According to r2SCAN, tetragonal KNa2CuO2 [I4mm] (at 12 GPa) has a volume of 14 A^3/atom. As measured, TlInTe2 (I4/mcm) has a volume of 32.28 Å³/atom (diffraction). At the r2SCAN level, tetragonal TlInTe2 [I4/mcm] shows a volume of 34 A^3/atom. When Mg (P63/mmc) is measured, the volume is 23.24 Å³/atom (diffraction). According to r2SCAN, hexagonal close-packed Mg has a volume of 23 A^3/atom. Experiment gives Ca2ZnN2 (I4/mmm) at ambient pressure a volume of 16.26 Å³/atom (diffraction). At the PBEsol level, tetragonal Ca2ZnN2 [I4/mmm] (at 4 GPa) shows a volume of 15 A^3/atom.